DFT results

B<sub>4</sub>N<sub>3</sub>P(010) surface (Cm, monoclinic), 6.8 Å film | LDA | computed smallest direct gap: 2.547 eV
Al<sub>2</sub>CO (P-6m2, hexagonal) | r2SCAN | computed smallest direct gap: 2.284 eV
Te-I | HSE06 | computed smallest direct gap: 0.602 eV [measured: band gap = 0.33 eV]
Ta2O5 (C2/m), (001) surface, 10.3 Å film | LDA | computed smallest direct gap: 2.172 eV [measured: bulk Ta2O5 (Amm2): band gap = 4.0 eV (powder, diffuse reflectance)]
NbO<sub>5</sub>Ta(010) surface (P2<sub>1</sub>/m, monoclinic), 5.8 Å film | HSE06@PBE | computed smallest direct gap: 4.514 eV
rutile HfO<sub>2</sub> | r²SCAN+rVV10 | computed smallest direct gap: 4.529 eV [measured: HfO2 (phase not stated): smallest direct gap = 5.9 eV]
Ge(111) surface, 13.1 Å film, hydrogen-capped | PBE+D3(BJ) | computed smallest direct gap: 0.377 eV
BiSbSe<sub>3</sub> (R3m, rhombohedral), isolated sheet, 1 layer | PBE+D3(BJ) | computed smallest direct gap: 1.087 eV
GaP | HSE06@PBE | computed smallest direct gap: 2.790 eV [measured: smallest direct gap = 2.9 eV (extrapolated to 0 K, photoconductivity)]
BiSb<sub>3</sub>Te<sub>6</sub> (Pm, monoclinic), isolated sheet, 2 layers | HSEsol | computed smallest direct gap: 0.662 eV [measured: bulk BiSb3Te6 (alloy, R-3m): band gap = 0.17 eV (FTIR absorption edge)]
rutile (O<sub>2</sub>Ti) | HSEsol | computed smallest direct gap: 3.268 eV [measured: smallest direct gap = 3.2 eV (rutile)]
IIn (Cmcm, orthorhombic) | rev-vdW-DF2 | computed smallest direct gap: 1.242 eV
wurtzite HgTe(10-10) surface, 4.0 Å film | HSE03 | computed smallest direct gap: 1.443 eV [measured: bulk HgTe (F-43m): band gap = 0.0 eV (300 K)]
CsKO (F-43m) | LDA | computed smallest direct gap: 2.479 eV
orthorhombic MgN<sub>2</sub>Si(010) surface, 13.0 Å film | LDA | computed smallest direct gap: 3.245 eV [measured: MgN2Si (Pna21): smallest direct gap = 6.35 eV (film, optical transmittance)]
SSeSn (C2/m, monoclinic), isolated sheet, 2 layers | PBEsol+D3(BJ) | computed smallest direct gap: 0.972 eV
ordered Ga<sub>0.5</sub>Al<sub>0.5</sub>P<sub>0.5</sub>Sb<sub>0.5</sub> (R3m, rhombohedral) | PBEsol | computed smallest direct gap: 0.390 eV
As<sub>3</sub>GaIn<sub>2</sub>(11-20) surface (P3m1, trigonal), 6.3 Å film | PBEsol | computed smallest direct gap: 0.707 eV
BiSbSeTe2 (R3m), sheet, 3 layers | HSE06@PBE | computed smallest direct gap: 0.507 eV
ordered InTe<sub>0.5</sub>S<sub>0.5</sub>(100) surface (Pmn2<sub>1</sub>, orthorhombic), 6.3 Å film | HSE06 (remark: doubtful: the step to a band edge, which was taken from another method's bands, may not hold here) | computed smallest direct gap: 0.801 eV
β-Ga<sub>2</sub>Se<sub>3</sub>(010) surface, 12.0 Å film | HSE06@PBE | computed smallest direct gap: 2.110 eV [measured: bulk Ga2Se3 (β, Cc): band gap = 1.98 eV (300 K, electrical)]
ordered AgCl<sub>0.5</sub>Br<sub>0.5</sub>(11-20) surface (R-3m, rhombohedral), 3.9 Å film | HSE06@PBE | computed smallest direct gap: 2.953 eV
BInPSb(11-20) surface (P3m1, trigonal), 3.9 Å film | HSE06@PBE | computed smallest direct gap: 1.510 eV
ordered W<sub>0.5</sub>Mo<sub>0.5</sub>Te<sub>2</sub> (Cm, monoclinic) | GLLB-SC | computed smallest direct gap: 1.422 eV
ordered Sn<sub>0.5</sub>Si<sub>0.5</sub>O<sub>2</sub>(100) surface (Pmn2<sub>1</sub>, orthorhombic), 7.4 Å film | PBE0@PBE | computed smallest direct gap: 2.983 eV
ordered Cd<sub>0.5</sub>Hg<sub>0.5</sub>Se<sub>0.5</sub>Te<sub>0.5</sub> (P3m1, trigonal) | PBE0+D4 | computed smallest direct gap: 0.713 eV
ZrO2 (P42/nmc), (100) surface, 10.8 Å film | PBE0@PBE | computed smallest direct gap: 6.183 eV [measured: ZrO2 (tetragonal, P42/nmc): smallest direct gap = 5.87 eV (film, nanostructure, 5 nm layers in Al2O3 nanolaminate, Al2O3 absorption subtracted, optical transmission and reflection)]
Pb<sub>4</sub>Se<sub>5</sub>Sn(100) surface (I4/mmm, tetragonal), 8.6 Å film | PBE | computed smallest direct gap: 0.852 eV
zinc-blende SiGe (F-43m), (110) surface, 9.8 Å film, hydrogen-capped | revTPSS | computed smallest direct gap: 1.039 eV
KS<sub>2</sub>Y (R-3m, rhombohedral) | HSE06@PBE | computed smallest direct gap: 4.197 eV
AlN (F-43m), (110) surface, 9.3 Å film | r²SCAN+rVV10 | computed smallest direct gap: 3.416 eV [measured: AlN (F-43m): smallest direct gap = 5.93 eV (film, spectroscopic ellipsometry)]
orthorhombic tridymite (SiO2) (C2221), (110) surface, 4.4 Å film | HSEsol | computed smallest direct gap: 7.279 eV [measured: bulk SiO2 (P42/mnm): optical gap = 8.75 eV (single crystal, 290 K, optical absorption threshold)]